DFT results

InSbS4 [I-4] by DD-RSH-CAM with spin-orbit coupling → calculated band gap 3.4 eV
Mg3MnNi8 [R3m] by r2SCAN → lowest E_f (antisite pair) -0.02 eV
Mg5TeSe4 [I-4m2] by r2SCAN → density ρ 3.40 g/cc, decomposition energy (negative if stable) 16 meV atom⁻¹, E_coh per atom 3.47 eV atom⁻¹
HfTa2N (001) surface [P4/nmm] by RPBE → DFT-RPBE adsorption energy E_ads of H 0.17 eV, DFT-RPBE adsorption energy E_ads of N 0.45 eV, RPBE adsorption energy of H relative to that of N -0.28 eV
Bi8VSb7O32 [P-1] by r2SCAN → ε∞ (r2SCAN) 5.46
Na2InAlTe4 [I-4] by an optimally tuned hybrid (PBE-based, with a spin-orbit correction) → calculated lowest direct band gap minus fundamental band gap from the optimally tuned hybrid 0.00 eV
CaWF6 [R-3m] by HSE06 → ΔHf -3.1 eV atom⁻¹
Hf8Zr7ReO32 [P1] by r2SCAN → ΔHf -3.6 eV atom⁻¹
trirutile CoSb2O6 by r2SCAN → total magnetic moment per atom 0.0 μB per atom
BeGeN2 [I-42d], (110) surface by r2SCAN → γ_surf 2.3 J/m²
Sr2GdTaO6 [P21/c] by r2SCAN → ΔHf -3.4 eV atom⁻¹
Ta3O8 [Pmma] by r2SCAN → ΔHf -2.9 eV atom⁻¹
VCr2C (130) surface [Cmcm], no spin by r2SCAN → work function φ 4.7 eV
TaNb6Ga [Pm-3] by r2SCAN → total magnetic moment per atom 0.0 μB per atom
Nb2Se [P4/nmm], no spin by r2SCAN+D4 → ΔHf -0.6 eV atom⁻¹
Cu2Pd3Se4 [P21/c] by r2SCAN+rVV10 → shear modulus μ 30 GPa, tensile modulus 80 GPa
Th2CBr3 (40-3) surface [C2/m] by r2SCAN+rVV10 → γ_surf 0.2 J/m²
zinc-blende GaP [F-43m] by QSGW → Eg^dir (QSGW) 3.07 eV [measured: smallest direct gap 2.8 eV (zincblende, Γ15v to Γ1c)]
MgGeP2 [I-42d], (110) surface by band alignment in G0W0 (on r2SCAN's bands) (remark: about 0.3 eV less on a face of like energy) → electron affinity χ at the G_0W_0 level 3.86 eV, hole barrier height Φh from InP (G0W0, most stable facet) 0.18 eV, limiting energy barrier from InP calculated with one-shot GW 0.18 eV
TaNi2Se3 [P2_1/m] by r2SCAN+rVV10 (remark: the magnetic order is undecided) → largest atomic magnetic moment 0.23 μB, magnetisation μ0M 0.00 T, magnitude of the spin polarization at the Fermi level 0.00 %, magnetic energy difference ΔE = E_other − EFM (lowest-energy other order) -2 meV per magnetic atom
Al4GeO8 [C2/m], interstitial Au by the study of a defect (r2SCAN, against HSE06's band edges) → defect formation enthalpy at mid-gap EF under the growth conditions most favourable to the defect 3.49 eV, formation energy of interstitial Au at mid-gap, referenced to elemental Au 3.49 eV
RbNdS2 [R-3m] by r2SCANh → volume 30 Å³ per atom [measured: volume 29.06 Å³/atom (293 K, diffraction)]
Th3Pd4 [R-3] by r2SCAN+rVV10 → bulk modulus B 115 GPa
RhSn7W8O32 [C2] by r2SCAN → largest atomic magnetic moment 1.97 μB, magnetisation μ0M 0.00 T, magnetic energy difference ΔE = E_other − EFM (lowest-energy other order) -1 meV per magnetic atom